First-principles data

According to DFT (PBEsol), Mg2ZnO3 (P3m1) (P3m1 ordering, 17% unlike pairs) has a heat of formation of -2.30 eV/atom. According to TPSS, Sr2TiCrO6 (P4/mmm) (under biaxial strain of -2.25% in the (001) plane) has a total magnetic moment per atom of 0.20 μB/atom. At the PW91 level, AlTaO4 (Cmc21) shows a calculated band gap of 3.22 eV. According to DFT (PBEsol), WMoRuO9 (P4mm) (+1% biaxial strain in the (110) plane) has an energy relative to the unstrained structure of 2.746 meV/atom and a half-trace of the in-plane stress tensor (compression negative) of 3.268 GPa. At the DFT (PBEsol) level, Cu2GaAlTe4 (I-4) (under biaxial strain of +1% in the (001) plane) shows a unit-cell parameter a of 6.055 angstrom, a unit cell dimension c of 11.82 angstrom, a density ρ of 5.628 g cm⁻³, a mean nearest-neighbor separation of 2.578 angstrom, a shortest Te–neighbor distance in the first coordination shell of 2.554 angstrom and a longest Te bond length in the first coordination shell of 2.650 angstrom. According to HSE06 hybrid DFT, CuGaAsCl (I212121) (P = 8 GPa) has a calculated minimum direct band gap of 1.499 eV. According to r2SCAN meta-GGA, CuAu-ordered AlGaAs2 (P-4m2) (under uniaxial strain of -1% in the [100] direction) has an energy relative to the unstrained structure of 0.875 meV/atom and a σ_uniaxial (tensile > 0) of -1.234 GPa. According to DFT (PBE), Sr2SnZrO6 (Amm2) (at 2 GPa) has a longest Sr bond length in the first coordination shell of 2.965 angstrom and a volumetric change of -1.328 %. According to r2SCAN meta-GGA, 8H-SiC (P63mc) (+1.5% biaxial (0001) strain at constant perpendicular cell length) has a calculated band gap of 2.09 eV. When unstrained SiC (8H, P63mc) is measured, the band gap is 2.86 eV (indirect, exciton gap). According to DFT (PBEsol), Al2AsSb (P-4m2) (+1% uniaxial strain along [110]) has an average Poisson strain of -0.328 %. According to DFT (PBEsol), MgCdZn2S4 (P3m1) (under uniaxial strain of -1% in the [0001] direction) (remark: doubtful: the cell isn't fully relaxed) has a m_e* of 0.16 m_e. According to r2SCAN meta-GGA, zinc-blende SnGe (P = 4 GPa) has an enthalpy difference with respect to the I-4m2 structure of -107.6 meV/atom. At the DFT (PBE) level, eta2-AlCu (C2/m) (P-1 starting geometry) shows a density of electronic states g(E) within roughly 0.2 eV on either side of the Fermi level of 0.224 states/eV per atom. According to PET-OMat-S (machine-learned potential), WMoN2 (P3m1) (under biaxial strain of -2% in the (0001) plane) has an energy relative to the unstrained structure of 20.07 meV/atom and a half-trace of the in-plane stress tensor (compression negative) of -16.19 GPa. According to HSE06 hybrid DFT, tetragonal PbTiO3 has a calculated band gap of 3.18 eV. At the DFT (PBEsol) level, LaBiIn2O6 (P-3m1) shows a heat of formation of -2.01 eV/atom. At the DFT (PBE) level, ReFePt2 (Pmmm) (remark: not the ground state) shows an atomic volume of 14.5 Å³/atom. According to r2SCAN meta-GGA, LiVC2O6 (R-3) has a total magnetic moment per atom of 0.20 μB/atom. At the DFT-LDA level, B2 CoAl (Pm-3m) shows a density of electronic states g(E) within roughly 0.2 eV on either side of the Fermi level of 0.404 states/eV per atom, a Fermi velocity averaged over the Fermi surface of 3.401 10⁵ m/s, an isotropic shear modulus μ (Hill approximation) of 123.3 GPa, a Hill Young's modulus E_H of 308.8 GPa, a single-crystal elastic constant C11 of 321.9 GPa and a single-crystal elastic constant C12 of 150.3 GPa. When it is measured, the Young's modulus is 300 GPa (B2, 250 K). At the DFT (PBEsol) level, FeB-type LaSi shows a density of electronic states g(E) within roughly 0.2 eV on either side of the Fermi level of 0.889 states/eV per atom. At the DFT (PBE) level, TaNb2WCo8 (R3m) (FM ordering) shows a unit-cell parameter a of 4.733 angstrom, a unit cell dimension c of 23.21 angstrom, a density ρ of 11.30 g cm⁻³ and a mean nearest-neighbor separation of 2.485 angstrom. According to DFT-LDA, Sr3Co2O5Br2 (I4/mmm) has a density of electronic states g(E) within roughly 0.4 eV on either side of the Fermi level of 0.579 states/eV per atom, a spin polarization P close to the Fermi level of -66.58 % and a highest spin magnetic moment among all atomic sites of 1.195 Bohr magnetons. At the DFT (PBEsol) level, Mg2SSe (P3m1) shows an isotropic shear modulus μ (Hill approximation) of 16.08 GPa, a Hill Young's modulus E_H of 43.77 GPa, a single-crystal elastic constant C11 of 76.64 GPa, a single-crystal elastic constant C12 of 45.06 GPa and a single-crystal elastic constant C13 of 39.24 GPa. At the DFT (PBEsol) level, Heusler LuCu2In (Fm-3m) shows an atomic volume of 16.7 Å³/atom. Measurements on LuCu2In (Fm-3m) find a volume of 17.24 Å³/atom (diffraction). According to PBE+D3(BJ), ScNbPSe2 (R3m) has a density of electronic states g(E) within roughly 0.2 eV on either side of the Fermi level of 0.424 states/eV per atom. At the LDA+U level, MgCoTi2O6 (R3) (under uniaxial strain of +1.2% in the [1-100] direction) shows a highest spin magnetic moment among all atomic sites of 2.688 Bohr magnetons. At the rev-vdW-DF2 level, HfTe2 (P-3m1) (-1.2% uniaxial strain along [0001]) (remark: without LO-TO splitting) shows a highest Γ-point phonon frequency of 171 cm^-1. At the PET-OMat-S (machine-learned potential) level, Ga2InBi3 (P-3m1) shows a bulk modulus B of 41 GPa. At the PET-OMat-S (machine-learned potential) level, W3Nb4 (R3m) shows a minimum optical phonon frequency ω_min at the Γ point (imaginary modes negative) of 22.31 cm^-1. At the GLLB-SC level, BaCaTi2O6 (P4/mmm) (P = 8 GPa) (remark: doubtful) shows a m_h* (harmonic average over directions) of 1.379 m_e. At the r2SCAN meta-GGA level, LaBiFe2O6 (P4/mmm) (remark: doubtful: it includes the strain energy of another functional's geometry) shows a heat of formation of -1.96 eV/atom. According to DFT-LDA, PtAuNi2Si2 (P3m1) has an atomic volume of 13.5 Å³/atom.